Crystal & Symmetry & System & Method & Remark & Result & measured \\
\hline
NbRh3 & Pm-3m & Pd substituting for Nb, 25% Pd & r2SCAN meta-GGA & - & density of electronic states g(E) within roughly 0.4 eV on either side of the Fermi level 0.927 states/eV per atom & - \\
KSrNb2O6 & Cmmm, #65 & Se replacing O (SeO) (site 2 of 2), 1 in 18 & r2SCAN meta-GGA & - & density of electronic states g(E) within roughly 0.4 eV on either side of the Fermi level 0.196 states/eV per atom & - \\
MgPd9Cu2 & P4/mmm, #123 & - & r2SCAN meta-GGA & - & density of electronic states g(E) within roughly 0.4 eV on either side of the Fermi level 0.846 states/eV per atom & - \\
Sc5SiS5 & C2/m, #12 & - & r2SCAN meta-GGA & - & density of electronic states g(E) within roughly 0.4 eV on either side of the Fermi level 0.218 states/eV per atom & - \\
La2Ir4CoAs3 & P-4m2, #115 & neutral Ar interstitial (Ar_i), 30-atom cell & r2SCAN meta-GGA & - & density of electronic states g(E) within roughly 0.4 eV on either side of the Fermi level 0.469 states/eV per atom; spin polarisation near the Fermi level -15.08 %; total spin moment m_s of the cell 6.359 μ_B; largest atomic spin magnetic moment 2.090 μ_B & - \\
MgFeC2O6 & R-3, #148 & Al replacing Fe (AlFe), 1 in 4 & HSE06 hybrid DFT & - & density of electronic states g(E) within roughly 0.4 eV on either side of the Fermi level 0.090 states/eV per atom; spin polarisation near the Fermi level -99.86 %; total spin moment m_s of the cell 11 μ_B; largest atomic spin magnetic moment 3.434 μ_B & - \\
Ba2Pt3PdGa4 & C222, #21 & - & r2SCAN+SOC & - & density of electronic states g(E) within roughly 0.4 eV on either side of the Fermi level 0.505 states/eV per atom & - \\
Fe3Co4Ga & P4/mmm, #123 & neutral Ga antisite on the Fe site (GaFe) (site 3 of 3), 32-atom cell & GGA-PBEsol & - & density of electronic states g(E) within roughly 0.4 eV on either side of the Fermi level 0.639 states/eV per atom; spin polarisation near the Fermi level -36.70 %; total spin moment m_s of the cell 52.47 μ_B; largest atomic spin magnetic moment 2.791 μ_B & - \\
iron monoboride & Cmcm, #63 & - & GGA-PBEsol & - & density of electronic states g(E) within roughly 0.4 eV on either side of the Fermi level 0.784 states/eV per atom; spin polarisation near the Fermi level -51.45 %; largest atomic spin magnetic moment 1.176 μ_B & FeB (Pnma): ordered moment 1.1 μB (for Fe, 4 K, magnetisation) \\
TiRhPtAu & I-4m2, #119 & - & HSE06 hybrid DFT & - & density of electronic states g(E) within roughly 0.4 eV on either side of the Fermi level 0.360 states/eV per atom & - \\
MgTiPdIn & P4mm & neutral Ti-on-In antisite, 32-atom cell & HSE06 hybrid DFT & - & density of electronic states g(E) within roughly 0.4 eV on either side of the Fermi level 0.535 states/eV per atom & - \\
SnGeSi & P-3m1, #164 & neutral vacancy on the Ge sublattice (VGe), 24-atom cell & HSE06 hybrid DFT & - & density of electronic states g(E) within roughly 0.4 eV on either side of the Fermi level 0.245 states/eV per atom & - \\
YFe6Ga6 & Immm, #71 & neutral Y antisite on the Fe site (YFe) (site 1 of 2), 26-atom cell & HSE06 hybrid DFT & - & density of electronic states g(E) within roughly 0.4 eV on either side of the Fermi level 0.373 states/eV per atom; spin polarisation near the Fermi level -23.31 %; total spin moment m_s of the cell 26.45 μ_B; largest atomic spin magnetic moment 2.969 μ_B & - \\
Ti4GaGeN2 & P-6m2, #187 & Pb replacing Ga (PbGa), 1 in 4 & GGA-PBEsol & - & density of electronic states g(E) within roughly 0.4 eV on either side of the Fermi level 0.513 states/eV per atom & - \\
In2BNP2 & P3m1, #156 & Ge replacing B (GeB), 1 in 4 & r2SCAN meta-GGA & - & density of electronic states g(E) within roughly 0.4 eV on either side of the Fermi level 0.115 states/eV per atom & - \\
ZrWMo2S8 & P-6m2 & N substituting for S (site 1 of 4), 1 in 24 & r2SCAN+D3(BJ) & doubtful: the cells may differ in a second way, such as a distortion that only some of them made, so their differences needn't come from the stated change & density of electronic states g(E) within roughly 0.4 eV on either side of the Fermi level 0.140 states/eV per atom & - \\
Sr2Rh4PdSb3 & P-4m2 & neutral Sr vacancy, 30-atom cell & GGA-PBEsol & - & density of electronic states g(E) within roughly 0.4 eV on either side of the Fermi level 0.694 states/eV per atom & - \\
Lu2Ru2O7 & Fd-3m & Mo substituting for Ru, 1 in 8 & GGA-PBEsol & - & density of electronic states g(E) within roughly 0.4 eV on either side of the Fermi level 0.518 states/eV per atom; spin polarisation near the Fermi level -45.29 %; total spin moment m_s of the cell 11.3 μ_B; largest atomic spin magnetic moment 1.103 μ_B & - \\
YScRhPt & P4mm, #99 & neutral vacancy on the Pt sublattice (VPt), 32-atom cell & GGA-PBEsol & - & density of electronic states g(E) within roughly 0.4 eV on either side of the Fermi level 0.553 states/eV per atom & - \\
tetragonal molybdenum digermanide & - & - & DFT-LDA & - & density of electronic states g(E) within roughly 0.4 eV on either side of the Fermi level 0.266 states/eV per atom & - \\
La4PdAg3 & P4/mmm, #123 & Au replacing Ag (AuAg) (14-fold site), 1 in 12 & SG4 & - & density of electronic states g(E) within roughly 0.4 eV on either side of the Fermi level 1.018 states/eV per atom & - \\
InBPAs & Pmm2, #25 & neutral vacancy on the B sublattice (VB), 32-atom cell & r2SCAN meta-GGA & - & density of electronic states g(E) within roughly 0.4 eV on either side of the Fermi level 0.243 states/eV per atom & - \\
ScZrSnC & P-6m2 & P substituting for C, 1 in 8 & GGA-PBEsol & - & density of electronic states g(E) within roughly 0.4 eV on either side of the Fermi level 0.346 states/eV per atom & - \\
Co3Ni4 & I4/mmm & Ag substituting for Ni (site 2 of 2), 25% Ag & DFT-LDA & - & density of electronic states g(E) within roughly 0.4 eV on either side of the Fermi level 1.254 states/eV per atom; spin polarisation near the Fermi level -59.95 %; total spin moment m_s of the cell 6.49 μ_B; largest atomic spin magnetic moment 1.646 μ_B & - \\
Ti3NTe & Cmcm, #63 & - & r2SCAN meta-GGA & - & density of electronic states g(E) within roughly 0.4 eV on either side of the Fermi level 0.681 states/eV per atom & - \\
LaZrNi4Ga2 & P-6m2, #187 & Fe replacing Ni (FeNi) (10-fold site), 25% Fe & GGA-PBEsol & - & density of electronic states g(E) within roughly 0.4 eV on either side of the Fermi level 0.888 states/eV per atom; spin polarisation near the Fermi level -25.52 %; total spin moment m_s of the cell 0.983 μ_B; largest atomic spin magnetic moment 1.037 μ_B & - \\
Mg3Zn8Ga & Cm & - & r2SCAN meta-GGA & - & density of electronic states g(E) within roughly 0.4 eV on either side of the Fermi level 0.267 states/eV per atom & - \\
TaNb3Zn4 & I4mm & - & r2SCAN meta-GGA & - & density of electronic states g(E) within roughly 0.4 eV on either side of the Fermi level 0.786 states/eV per atom; energy relative to the composition-weighted average of TaZn and NbZn in their P4/nmm forms 0.664 meV atom⁻¹ & - \\
Y2RuNi & Fm-3m & neutral Y vacancy, 32-atom cell & GGA-PBEsol & - & density of electronic states g(E) within roughly 0.4 eV on either side of the Fermi level 0.618 states/eV per atom & - \\
IrGaAl4 & I41/amd, #141 & - & HSE06 hybrid DFT & - & density of electronic states g(E) within roughly 0.4 eV on either side of the Fermi level 0.286 states/eV per atom & - \\
BaGa4Al3 & P4/mmm, #123 & Zn replacing Al (ZnAl) (8-fold site), 1 in 12 & rev-vdW-DF2 & - & density of electronic states g(E) within roughly 0.4 eV on either side of the Fermi level 0.287 states/eV per atom & - \\
Ru2PtNiAl4 & P4/mmm, #123 & Cu replacing Ni (CuNi), 1 in 4 & r2SCAN+rVV10 & - & density of electronic states g(E) within roughly 0.4 eV on either side of the Fermi level 0.260 states/eV per atom & - \\